DFT results

[r2SCAN+U] CsWH2F8 (space group P-1): calculated least direct gap = 2.12 eV, calculated band gap with spin-orbit coupling = 2.07 eV
[HSE06] Na2LiTaSe4 (space group P-42m): calculated least direct gap = 3.69 eV, calculated band gap with spin-orbit coupling = 3.47 eV, calculated least direct gap with spin-orbit coupling = 3.66 eV
[r2SCAN+rVV10] KRhH2Cl8 (space group P-1): calculated least direct gap = 0.19 eV
[r2SCAN+rVV10] CsAg2ClF2 (space group P21/m): calculated least direct gap = 2.14 eV
[GW (G0W0 from r2SCAN)] TaMoO5 (space group C2/c): calculated least direct gap = 1.18 eV, calculated band gap with spin-orbit coupling = 1.11 eV, distance between the two spins' valence tops = 1.61 eV, distance between the two spins' conduction bottoms = 0.32 eV, quasiparticle weight at valence top = 0.73, quasiparticle weight at conduction bottom = 0.75
[HSE06] C9H9Br2CuN2 (space group C2/m): calculated least direct gap = 1.27 eV, calculated band gap with spin-orbit coupling = 1.21 eV
[HSE06] K2PbBi2O6 (space group C2/m): calculated least direct gap = 2.55 eV, calculated band gap with spin-orbit coupling = 2.31 eV, calculated least direct gap with spin-orbit coupling = 2.31 eV
[HSE06] delta-rubidium lead iodide: calculated least direct gap = 3.20 eV, calculated band gap with spin-orbit coupling = 2.44 eV, calculated least direct gap with spin-orbit coupling = 2.49 eV
[HSE06] C10H14B2Cl4N2O4Pd (space group P-1): calculated least direct gap = 3.45 eV, calculated band gap with spin-orbit coupling = 3.26 eV
[HSE06] C4H5AgN4O3 (space group P21): calculated least direct gap = 3.46 eV, calculated band gap with spin-orbit coupling = 3.28 eV
[HSE06] Sn4TeS3 (space group Pm): calculated least direct gap = 1.12 eV, calculated band gap with spin-orbit coupling = 0.70 eV, calculated least direct gap with spin-orbit coupling = 1.05 eV
[r2SCAN+rVV10] (C3H5ON2)(NO3) (space group Cc): calculated least direct gap = 4.08 eV
[GW (G0W0 from r2SCAN)] BaTeO3 (space group P21/m): calculated least direct gap = 4.91 eV, quasiparticle weight at valence top = 0.78, quasiparticle weight at conduction bottom = 0.81, calculated band gap with spin-orbit coupling = 4.87 eV, calculated least direct gap with spin-orbit coupling = 4.90 eV; vs observed: smallest direct gap 3.8 eV (powder, diffuse reflectance), optical gap 3.8 eV (from a Tauc plot for direct transitions, at an unstated temperature, by diffuse reflectance, on a powder)
[HSE06] RbLi2CeBr6 (space group R-3): calculated least direct gap = 4.83 eV
[HSE06] Na2UTeO7 (space group Ama2): calculated least direct gap = 3.90 eV, calculated band gap with spin-orbit coupling = 3.63 eV, calculated least direct gap with spin-orbit coupling = 3.67 eV
[HSE06] C14H24LiP (space group P-1): calculated least direct gap = 5.36 eV, calculated band gap with spin-orbit coupling = 5.32 eV